We ran diffusion Monte Carlo on cohesion (with LDA's fixed nodes, against r2SCAN) on lithium perchlorate (LiClO<sub>4</sub>) in No. 62 and found that its ΔE<sub>coh</sub> (DMC − DFT) is -0.16 eV/atom.
We ran r2SCAN on LuTi<sub>3</sub>Nb<sub>2</sub>Mn<sub>12</sub> in No. 8 (remark: the magnetic order is undecided) and found that its site magnetic moment (max.) is 3.16 Bohr magnetons, its magnetisation μ<sub>0M</sub> is 0.05 T and its abs(P(E<sub>F</sub>)) is 0.00 %.
We ran r2SCAN+U+rVV10 on NaNi<sub>3</sub>O<sub>6</sub> in No. 8 and found that its bulk modulus B is 78 GPa.
We ran r2SCAN on Zr<sub>2</sub>Nb<sub>4</sub>Fe<sub>7</sub> in No. 166 and found that its calculated density is 7.98 g/cm^3, its energy above the lowest-energy combination of other phases is 19 meV/atom, its cohesive energy per atom is 5.45 eV/atom and its density of states at the Fermi level is 0.60 per eV per atom.
We ran r2SCAN+rVV10 on Cr2SiOSe4 in Pmma and found that its average volume per atom is 22.0 Å³ per atom.
We ran r2SCAN+rVV10 on IrO(NO3)2 in Cmcm (remark: the magnetic order is undecided) and found that its site magnetic moment (max.) is 0.05 Bohr magnetons, its magnetisation μ<sub>0M</sub> is 0.01 T and its abs(P(E<sub>F</sub>)) is 66 %.
When LiFe<sub>3</sub>Ni<sub>3</sub>P<sub>4</sub> in No. 187 is calculated with r2SCAN, the bulk modulus B is 139 GPa.
When a (0001)-oriented surface of T2-MgAl<sub>2</sub>C<sub>2</sub> is calculated with r2SCAN+rVV10, the E<sub>surf</sub> is 1.53 J/m2.
We ran r2SCAN on RbBeSb in No. 129 and found that its net magnetic moment μ is 0.00 Bohr magnetons per atom.
When LaW<sub>2</sub>As<sub>5</sub> in No. 2 is calculated with r2SCAN+rVV10, the average volume per atom is 21.0 Å³ per atom.
When Cs<sub>2</sub>CI in No. 122 is calculated with r2SCAN, the average volume per atom is 42.5 Å³ per atom.
We ran HSE06 on SrTiF6 in R-3m and found that its calculated energy band gap is 6.58 eV.
We ran r2SCAN on NaBaP in No. 194 and found that its ΔE<sub>f</sub> is -0.93 eV/atom.
When Sr<sub>3</sub>La<sub>2</sub>As<sub>4</sub> in No. 11 is calculated with r2SCAN, the average volume per atom is 31.1 Å³ per atom.
We ran r2SCAN on a (01-12)-oriented surface of ZrTi<sub>3</sub>Mn<sub>6</sub>Co<sub>2</sub> in No. 156 and found that its E<sub>surf</sub> is 2.20 J/m2.
We ran r2SCAN+rVV10 on ZrWS5 in P4/n and found that its calculated density is 4.27 g/cm^3, its energy above the lowest-energy combination of other phases is 381 meV/atom and its cohesive energy per atom is 5.09 eV/atom.
We ran r2SCAN on ScCr<sub>2</sub>Co in No. 160 and found that its calculated density is 5.96 g/cm^3, its energy above the lowest-energy combination of other phases is 104 meV/atom, its cohesive energy per atom is 3.98 eV/atom and its density of states at the Fermi level is 0.30 per eV per atom.
When CrWF7 in P-1 is calculated with r2SCAN+U+rVV10, the calculated density is 5.13 g/cm^3 and the energy above the lowest-energy combination of other phases is 15 meV/atom.
When Sc3GeSe2 in Immm is calculated with r2SCAN, the bulk modulus B is 84 GPa.
We ran AFQMC on cohesion (against r2SCAN+rVV10) on ZrOSe in No. 129 and found that its AFQMC correction to E<sub>coh</sub> is -0.07 eV/atom.
When Fe<sub>3</sub>Cu<sub>5</sub> in No. 11 is calculated with r2SCAN, the calculated density is 8.69 g/cm^3, the energy above the lowest-energy combination of other phases is 23 meV/atom, the cohesive energy per atom is 4.16 eV/atom and the density of states at the Fermi level is 0.48 per eV per atom.
When Mo3O5 in P-3 is calculated with r2SCAN+U, the calculated smallest direct band-gap energy E<sub>g</sub>,dir is 1.19 eV.
We ran r2SCAN on Hf<sub>2</sub>TaC<sub>2</sub>N in No. 186 and found that its bulk modulus B is 286 GPa.
When LaCuO3 in Pm-3m is calculated with r2SCAN+U, the energy gain of the lowest magnetic state found (collinear or noncollinear) over the trial's own order is 0.0 meV per magnetic atom, the noncollinear stabilization energy with the crystal structure held fixed is 0.0 meV per magnetic atom, the energy lowering from the most stable collinear to a non-collinear spin structure is 0.0 meV per magnetic atom, the energy lowering from the most stable planar or collinear to a non-coplanar spin structure is 0.0 meV per magnetic atom, the stabilization energy of the lowest collinear or noncollinear state relative to the ferromagnet is 137 meV per magnetic atom and the magnetisation with non-collinear order allowed is 0.00 T.
When Y<sub>8</sub>Si in No. 63 is calculated with r2SCAN, the net magnetic moment μ is 0.00 Bohr magnetons per atom.
We ran r2SCAN on Ba<sub>2</sub>MgAlN<sub>3</sub> in No. 15 and found that its calculated density is 4.53 g/cm^3 and its cohesive energy per atom is 4.35 eV/atom.
When SrCaAgF5 in P4/nmm is calculated with r2SCAN, the net magnetic moment μ is 0.00 Bohr magnetons per atom.
We ran HSE06 on Ca<sub>2</sub>AsI in No. 166 and found that its average volume per atom is 31.3 Å³ per atom. In the lab, Ca2AsI (R-3m) shows a volume of 31.10 Å³/atom (diffraction).
We ran r2SCAN+rVV10 on BiInTe<sub>2</sub> in No. 166 and found that its ΔE<sub>f</sub> is -0.29 eV/atom.
When YNiCoO4 in P21/m is calculated with r2SCAN+U, the calculated density is 5.24 g/cm^3 and the energy above the lowest-energy combination of other phases is 120 meV/atom.
When WBe<sub>2</sub>C<sub>2</sub> in No. 164 is calculated with r2SCAN, the average volume per atom is 8.2 Å³ per atom.
When CdZn<sub>2</sub>TeSe<sub>2</sub> in No. 9 is calculated with AMSET (on r2SCAN's bands), the electron mobility in the cell is 482.7 cm²/Vs and the hole drift mobility in the PV cell is 35.7 cm²/Vs.